Formula; Symmetry; System; Theory; Remark; Result; observed
orthorhombic Ga3As2Sb; Imm2; (0 1 0)-oriented surface, 6.3 Å film; AM05; -; CBM depth below vacuum 4.44 eV; -
VF4; P21/c; sheet, 2 layers; PBE+D3(BJ); -; IP 7.58 eV; -
tetragonal TaTiBa2O6; P4/mmm; neutral vacancy on the barium sublattice, 30-atom cell, from the pure elements; BLYP; doubtful: it includes the strain energy of another functional's geometry; formation energy 2.74 eV; -
clausthalite (lead(II) selenide); -; (0 0 1)-oriented surface, 18.5 Å film; GGA-PBEsol; -; IP 4.47 eV; -
Ta4NbC5; R-3m; -; LDA; -; density of states N(E) averaged over approximately EF ± 0.4 eV 0.324 states/eV per atom; -
InGa3As4; Amm2; -; HSE03; -; calculated bandgap 0.62 eV; In0.25Ga0.75As (alloy, F-43m): band gap = 1.18 eV (film, strained on GaAs, optical measurement)
orthorhombic VTa3O8; Cmmm; -; GGA-PBE; -; "density of states N(E) averaged over approximately EF ± 0.4 eV 0.389 states/eV per atom; spin polarization around the Fermi energy 24.66 %; largest atomic spin magnetic moment 2.232 μB"; -
4H-tin(IV) sulfide; -; -; optB88-vdW; -; "calculated largest Eg near the Fermi energy 0.939 eV; calculated energy gap between occupied and unoccupied states 0.939 eV"; band gap = 2.22 eV (4-layer polytype, optical absorption)
rhombohedral Zn3CdS3Se; R3m; -; SCAN; doubtful: it includes the strain energy of another functional's geometry; E_f -0.85 eV per atom; -
tetragonal zirconium oxide; P4_2/nmc; (1 0 0)-oriented surface, 9.1 Å film; r²SCAN; -; CBM depth below vacuum 1.93 eV; ZrO2 (phase not stated): electron affinity = 2.07 eV
L10 PtNi; -; (1 0 1)-oriented surface, 4.3 Å film; r²SCAN; doubtful: it includes the strain energy of another functional's geometry; γ_surf 1.87 J m⁻²; -
gamma′-AlNi3; Pm-3m; -; EAM (force field); -; bulk modulus K 185 GPa; bulk modulus = 173.9 GPa (single crystal)